CInMoTi (P6$_{3}$mc) / r2SCAN+rVV10 / atomic volume 14.5 Å3/atom
Fe3Co2PdNi6 (Pm) / DFT (PBEsol) / N(E) within ~0.4 eV of E$_{F}$ 1.059 states/eV per atom / electron spin polarization in an energy window around E$_{F}$ -49.40 % / largest atomic spin magnetic moment 2.749 Bohr magnetons
Nb$_{2}$O$_{9}$Sr$_{3}$Ti (P-3m1) / MACE-MPA-0 (machine-learned potential) / elastic stiffness c44 97.93 GPa / Poisson's ratio from the Hill-averaged bulk and shear moduli 0.288 / longitudinal sound speed in the polycrystalline material 7.237 km s⁻¹ / transverse elastic wave velocity in the polycrystal 3.951 km s⁻¹ / Debye temperature derived from elastic moduli 555.6 K
AgAl$_{4}$Mn$_{3}$ (Pmmm) / DFT-LDA / calculated energy band gap 0.00 eV
Ge$_{2}$H$_{6}$O$_{2}$S (Cmcm) / rVV10 / atomic volume 13.7 Å3/atom
Cd8Se3Te5 (P3m1) / SevenNet-0 (machine-learned potential) / atomic volume 34.0 Å3/atom
Ba$_{3}$SSi (Imma) / r2SCAN meta-GGA / atomic volume 40.6 Å3/atom
O$_{5}$Pb$_{2}$Ti$_{2}$ (P4/mmm) / vdW-DF3-opt2 / atomic volume 13.8 Å3/atom
PbPt$_{6}$Ta (P4/mmm) / LAK / N(E) within ~0.2 eV of E$_{F}$ 0.482 states/eV per atom
PtTe$_{5}$ (Cmmm) / MACE-MPA-0 (machine-learned potential) / enthalpy of formation -0.17 eV per atom
Ba$_{3}$O$_{4}$Pb (Cmmm) / TPSS / hole effective mass m$_{h}$* harmonically averaged over directions 0.718 m_0
ordered In$_{0.4}$Ga$_{0.6}$P$_{0.8}$Sb$_{0.2}$ (R3m), -4.5% strain applied along the [11-20] axis / DFT (PBEsol) / energy relative to the unstrained structure 14.97 meV/atom / σ (uniaxial, tension positive) -4.664 GPa
SmB5C (P4mm) / SevenNet-l3i5 (machine-learned potential) / enthalpy of formation -0.30 eV per atom
Fe3Mn2PdNi6 (Pmm2) / DFT (PBEsol) (remark: doubtful) / atomic volume 11.1 Å3/atom
Cl$_{6}$Fe$_{2}$Pb (P-31m) / MACE-MPA-0 (machine-learned potential) / isotropic shear modulus μ (Hill approximation) 13.64 GPa / Young's modulus (Voigt–Reuss–Hill average) 36.36 GPa / elastic stiffness c11 62.81 GPa / elastic stiffness c12 32.48 GPa / elastic stiffness c13 24.72 GPa / elastic stiffness c33 44.52 GPa
Zr3TiO8 (P-43m), at 2.5 GPa / r2SCAN+rVV10 / calculated direct band gap 3.925 eV
AuNa$_{3}$Te$_{2}$ (I4$_{1}$32), +2.4% strain applied along the [111] axis / r2SCAN meta-GGA / m$_{e}$* 0.27 m_0
tetragonal barium tungsten oxide, -2.4% strain applied along the [001] axis / HSE06 hybrid DFT / mean ε$_{trans}$ 0.700 %
Ba$_{3}$Fe$_{2}$MgO$_{9}$ (P-3m1) / TASK / net magnetization 0.00 μ_B/atom
Cd3SnS3Se (P4/mmm), on the lattice of Cd3ZnS3Se / DFT (PBEsol) / N(E) within ~0.2 eV of E$_{F}$ 0.160 states/eV per atom
GaNb$_{6}$Pt (Pm-3) / r2SCAN meta-GGA / atomic volume 17.2 Å3/atom
spinel cadmium indium oxide, P = 4 GPa / DFT (PBEsol) / atomic volume 13.5 Å3/atom; vs measured: CdIn2O4 (Fd-3m) at ambient pressure: volume = 13.75 Å³/atom (diffraction)
HfV$_{5}$ (Cmmm) / BEEF-vdW / N(E) within ~0.2 eV of E$_{F}$ 1.766 states/eV per atom
tetragonal dimagnesium titanate / DFT (PBEsol) / atomic volume 10.8 Å3/atom